Calculated properties

Rb2Se3 (Cmc21) by PET-OMAD-S (machine-learned potential) → cell volume per atom 32 A^3/atom; vs measured: volume = 34.02 Å³/atom (diffraction)
ZnK3Cs3Se4 (P63mc) by GGA-PBE → cell volume per atom 38 A^3/atom